DFT-PBEsol run on Sn6S2PoTe3 [C2/m] finished: formation energy per atom = -0.29 eV/atom
rVV10 run on CClN [Imm2] finished: atomic volume = 20.8 Å³ per atom; vs expt.: CClN (Pmmn): volume = 21.63 Å³/atom (diffraction)
DFT (r2SCAN) run on Co6Ga5Ge [Cmmm], spins alternating (001) planes finished: magnetic moment = 0.00 μB/atom
DFT-PBEsol run on Al2GaInP2SbAs [Cm], under biaxial strain of -3% in the (010) plane finished: atomic volume = 23.3 Å³ per atom
sX-LDA run on C54 Al2Ru finished: calculated minimum vertical band gap = 1.408 eV
DFT (LDA) run on Co3NiCu2 intermetallic [P4mm], under biaxial strain of -0.5% in the (001) plane finished: magnetic moment = 0.87 μB/atom
hybrid DFT (HSE06) run on Cs2GeClBr3 [Immm], under biaxial strain of -3% in the (001) plane finished: a-axis lattice constant = 5.175 Å, unit cell dimension b = 5.383 Å, length of lattice vector c = 18.41 Å, density = 3.974 g/cm^3, average nearest-neighbor distance ⟨dNN⟩ = 2.996 Å, shortest Cl–neighbor distance in the first coordination shell = 2.587 Å
hybrid DFT (HSE06) run on potassium hexachlorocadmate [R-3c], under biaxial strain of +3% in the (0001) plane finished: relative change in the (0001) interplanar spacing = -1.627 %
DFT-PBEsol run on MgHg2ZnTe4 (magnesium mercury zinc telluride) [P-4m2] finished: Debye temperature from elastic constants = 159.4 K
PBEsol+U+SOC run on iron(II) pyrophosphate [C2/m], uniaxially strained by +1% along [010] finished: magnetic moment = 0.73 μB/atom
DFT (r2SCAN) run on MnFe2Pt intermetallic [I-4m2], using the MoFe2Pt cell parameters (remark: doubtful) finished: M_orb for the most magnetic atomic species = 0.088 μB
DFT (r2SCAN) run on BaSrMg5Hg5 intermetallic [Pmmm], using the BaSrMg5Ag5 cell parameters finished: average nearest-neighbor distance ⟨dNN⟩ = 2.940 Å, average distance from the Hg site to its first coordination shell = 2.919 Å